Simulation summary

[r2SCAN+rVV10, at 300 K with vibrations] trigonal dilithium hexafluorozirconate: volume at 300 K with vibrations by r2SCAN = 11.05 Å³ per atom; vs measured: volume = 11.12 Å³/atom (diffraction)
[r²SCAN] rhombohedral KMg4P3 (potassium magnesium phosphide) in R-3m, rhombohedral: volume = 23.2 Å³/atom